Simulation summary

Crystal  Symmetry  System  observed  Method  Remark  Result
AuCuSn2  P3m1, No. 156  -1% [0001] uniaxial strain  -  r2SCAN meta-GGA  doubtful  E_strain 1.042 meV/atom
beta-Si3N4  P63/m  -  Si3N4 (amorphous): band gap 5.0 eV (298 K)  r2SCAN meta-GGA  -  theoretical band gap 4.99 eV
SnGe3Si2N8  Pm  +4.5% shear strain between [001] and [010]  -  MACE-MPA-0 (machine-learned potential)  -  E_strain 4.106 meV/atom; shear stress 2.292 GPa
Sc4YInN6  Pm, No. 6  -  -  r2SCAN meta-GGA  doubtful  orientationally averaged electronic relative permittivity εr,∞ 8.865
Hf2MnCo  P4/mmm, No. 123  ordered, space group P4/mmm, 67% unlike pairs  -  SevenNet-l3i5 (machine-learned potential)  -  energy measured from that of the P4/mmm ordering with an unlike-pair fraction of 33% 23.29 meV/atom
HgCl2  R-3m, No. 166  -  HgCl2 (Pnma): optical gap 4.45 eV (300 K, optical absorption edge)  GW (G0W0@PBEsol)  -  theoretical band gap 3.30 eV
ordered Cd0.5Hg0.5S  R3m, No. 160  (0001) in-plane biaxial strain of -2.4%  -  r2SCAN meta-GGA  -  V/N 25.2 A^3/atom
B1 CaS  -  (001) in-plane biaxial strain of +0.75%  -  PET-MAD-S 1.6 (machine-learned potential)  -  E_strain 1.162 meV/atom; mean in-plane normal stress in the tension-positive convention 1.049 GPa
NbTaC2  P-6m2  -  -  PET-OMat-S (machine-learned potential)  -  V/N 13.3 A^3/atom
ZrTiSi4  Amm2  -  -  DFT (PBEsol)  -  maximum distance from Zr to its first-shell neighbors 2.991 angstrom
ordered BaZr0.5Ti0.5O3  P4/mmm, No. 123  +0.8% [110] uniaxial strain  -  SevenNet-l3i5 (machine-learned potential)  -  E_strain 0.654 meV/atom; uniaxial stress (tension positive) 1.826 GPa
tetradymite-type Sb2SeTe2  R-3m, No. 166  -  a = 4.188, c = 29.937 Å (302 K, diffraction)  PBE+D3(BJ)  -  unit-cell parameter a 4.188 angstrom; unit-cell parameter c 29.30 angstrom; density 6.465 g/cc; mean nearest-neighbour distance 2.987 angstrom; minimum first-shell coordination distance d_min of Te 2.985 angstrom; maximum distance from Te to its first-shell neighbors 2.985 angstrom
VReSe2S2  -  sheet, +1% uniaxial strain in its plane, at right angles to a shortest lattice vector, other dimensions held  -  r2SCAN meta-GGA  doubtful  electron affinity 4.47 eV
GaAl2P3  Cc, No. 9  (010) in-plane biaxial strain of +2.4%  -  GFN1-xTB (tight binding)  -  E_strain 10.75 meV/atom; mean in-plane normal stress in the tension-positive convention 3.227 GPa
Rb2AuAlF6  Fm-3m, No. 225  -  -  WC  -  theoretical band gap 1.25 eV
In3GaAl3As7  R3m, No. 160  -  -  MACE-MPA-0 (machine-learned potential)  without LO-TO splitting  highest Γ-point phonon frequency 339 cm^-1